* thortveitite-type zinc pyrophosphate, at a pressure of 3 GPa: PBE computed band gap 3.76 eV
* Pt1 Zn1 [Pm-3m]: PBEsol volume 13.9 Å³ per atom [experiment: Pt1 Zn1 (P4/mmm): volume = 14.40 Å³/atom (diffraction)]
* Ca3 Co1 Ge2 O8 [C2/c]: PBE+U lattice constant a 9.890 Å, lattice constant b 5.472 Å, lattice constant c 13.44 Å, β of the conventional cell 90.20 °
* Mn1 Ni1 Pd1 Pt1 [Pmmm]: PBE net moment 1.14 μB per atom
* Mo1 Nb2 Si8 W1 [Cmm2]: LDA energy of formation -0.53 eV per atom
* N2 Nb1 Zr1 [P4/mmm]: rev-vdW-DF2 volume 11.3 Å³ per atom
* F3 Mo1 N3 W1 [Cm], (100) biaxial strain, ε_∥ = +2.4%, ε_⊥ = 0: PBEsol computed band gap 0.00 eV
* Ba2LaNbO6 [C2/m]: HSE06@PBE computed band gap 5.04 eV
* Ag3 Co2 Cu1 [P2/m], at a pressure of 4.5 GPa: PBEsol longest distance from Co to its first shell of neighbours 2.788 Å, change in volume -2.948 %
* Zn2GeSiN4 [P21]: LDA volume 10.5 Å³ per atom
* O6 Sn1 Sr2 Zr1 [P4/mmm]: vdW-DF-cx (remark: doubtful: it includes the strain energy of another functional's geometry) energy of formation -2.97 eV per atom
* Au1 Bi3 [P4/mmm]: r²SCAN volume 31.0 Å³ per atom